Calculated properties

rhombohedral MoV2S6 (space group #148), uniaxially strained by +0.8% along [11-20]
functional: HSE06 hybrid DFT
theoretical bandgap: 0.00 eV

rhombohedral NaTaN2 (space group #166), P = 10 GPa
functional: GGA-PBEsol
frequency of the lowest Γ-point optical mode (negative values denote imaginary frequencies): 121.5 1/cm
lattice thermal conductivity at 300 K, averaged over x, y and z: 9.379 W/(m·K)
κL perpendicular to c at 300 K: 10.86 W/(m·K)
phonon thermal conductivity along the c-axis at 300 K: 6.420 W/(m·K)
mean κ_lat of the monoisotopic crystal at T = 300 K: 9.379 W/(m·K)

orthorhombic ordered Mg0.5Zn0.5O (space group #65), ε_biax = +0.75% in the (001) plane
functional: HSE06 hybrid DFT
theoretical bandgap: 3.76 eV
measured: Mg0.5Zn0.5O (alloy, P63mc): band gap = 4.5 eV (film)

monoclinic SnPbZn2SeTe3 (space group #6)
functional: HSE06 hybrid DFT
atomic volume: 31.4 A^3/atom

monoclinic In2Al2N3As (space group #6), ε_biax = -2% in the (001) plane
functional: SOGGA
theoretical bandgap: 0.00 eV

tetragonal ordered Mg0.5Cd0.5Se (space group #115)
functional: GGA-PBEsol
frequency of the lowest Γ-point optical mode (negative values denote imaginary frequencies): 54.95 1/cm
lattice thermal conductivity at 300 K, averaged over x, y and z: 6.474 W/(m·K)
κL perpendicular to c at 300 K: 6.724 W/(m·K)
phonon thermal conductivity along the c-axis at 300 K: 5.973 W/(m·K)
mean κ_lat of the monoisotopic crystal at T = 300 K: 6.653 W/(m·K)

trigonal TiSi5C6 (space group #156)
functional: r2SCAN+D3(BJ)
remark: without LO-TO splitting
highest phonon wavenumber at q = 0 (without LO–TO splitting): 932 1/cm

trigonal In4P2AsSb (space group #156), biaxially strained by -3% in the (0001) plane, cell otherwise fixed
functional: GFN1-xTB (tight binding)
strain energy: 21.91 meV per atom
half-trace of the in-plane stress tensor (compression negative): -4.365 GPa

MgZr4Ag (space group P4/mmm), on the lattice of MgZr4Cu
functional: r2SCAN+SOC
electronic DOS in a window of about ±0.2 eV centered on the Fermi energy: 0.825 states/eV per atom

tetragonal Li2MgCdSb2 (space group #115)
functional: GGA-PBEsol
frequency of the lowest Γ-point optical mode (negative values denote imaginary frequencies): 56.81 1/cm

rhombohedral RbNaO (space group #166)
functional: HSE06 hybrid DFT
remark: doubtful
mh* (harmonic average over directions): 8.955 m0

2H-WS2 (space group #194), ε_biax = -2% in the (0001) plane
functional: r2SCAN+D3(BJ)
strain energy: 14.89 meV per atom
half-trace of the in-plane stress tensor (compression negative): -6.746 GPa

SiSSe (space group C2/m), at 3 GPa
functional: HSE06+D3
theoretical lowest direct band-gap energy E_dir: 3.522 eV

orthorhombic SnCSi (space group #44), biaxially strained by +2.4% in the (001) plane, cell otherwise fixed
functional: TM
electronic DOS in a window of about ±0.2 eV centered on the Fermi energy: 0.192 states/eV per atom

cubic TaMn4Pt (space group #216)
functional: GGA-PBEsol
remark: doubtful: the average over energy may be far from the value at the Fermi level itself, and can even change the other way
electronic DOS in a window of about ±0.2 eV centered on the Fermi energy: 1.319 states/eV per atom

rhombohedral NaLuSb2O6 (space group #146)
functional: GAM
mh* (harmonic average over directions): 1.849 m0

NbZrGe2As2 (space group P4mm)
functional: r2SCAN meta-GGA
atomic volume: 17.9 A^3/atom

hexagonal Ti4AuSiC2 (space group #187)
functional: r2SCAN meta-GGA
remark: doubtful: the average over energy may be far from the value at the Fermi level itself, and can even change the other way
electronic DOS in a window of about ±0.2 eV centered on the Fermi energy: 0.549 states/eV per atom

monoclinic ScSbSe3 (space group #11), uniaxially strained by -1% along [100]
functional: DFT-LDA
atomic volume: 24.9 A^3/atom

tetragonal CrRu2 (space group #139)
functional: PBEsol+DMFT
maximum PM-phase persistent d-shell moment: 0.491 μB
maximum equal-time d-shell moment: 2.101 μB
mass enhancement m*/m: 1.341

Ti2NbWN2 (space group P4mm)
functional: PBEsol+DMFT
theoretical bandgap: 0.00 eV

CaAg5 (space group F-43m)
functional: vdW-DF
atomic volume: 21.8 A^3/atom

trigonal Mg2CdHgTe4 (space group #156), ε_biax = +2% in the (0001) plane
functional: r2SCAN meta-GGA
frequency of the lowest Γ-point optical mode (negative values denote imaginary frequencies): 21.67 1/cm

rhombohedral MnPtBr6 (space group #148)
functional: vdW-DF-cx
remark: not the ground state
magnetic moment per atom: 0.62 μ_B/atom

orthorhombic Cs2PtCl2Br2 (space group #25)
functional: vdW-DF3-opt2
atomic volume: 37.5 A^3/atom

orthorhombic Pt5NiSi3 (space group #38)
functional: HSE06 hybrid DFT
theoretical bandgap: 0.00 eV

tetragonal RuCuGa (space group #129)
functional: HSE06 hybrid DFT
electronic DOS in a window of about ±0.2 eV centered on the Fermi energy: 0.477 states/eV per atom

gamma-TeO2 (space group #19)
functional: revPBE0
theoretical bandgap: 5.00 eV
measured: TeO2 (amorphous): optical gap = 3.37 eV

orthorhombic Sc4NS3 (space group #65)
functional: HSE06 hybrid DFT
bulk modulus K: 121 GPa

MgS2 (space group Pa-3)
functional: G0W0+BSE
binding energy E_bind of the lowest momentum-direct exciton: 0.631 eV
energy of the lowest optically active exciton: 3.959 eV
589 nm refractive index with excitonic contributions included: 2.322

tetragonal CsRbBr2F2 (space group #107)
functional: PET-MAD-S 1.6 (machine-learned potential)
remark: without LO-TO splitting
highest phonon wavenumber at q = 0 (without LO–TO splitting): 291 1/cm

tetragonal LaRh2Si2P (space group #139)
functional: MACE-MPA-0 (machine-learned potential)
frequency of the lowest Γ-point optical mode (negative values denote imaginary frequencies): -68.17 1/cm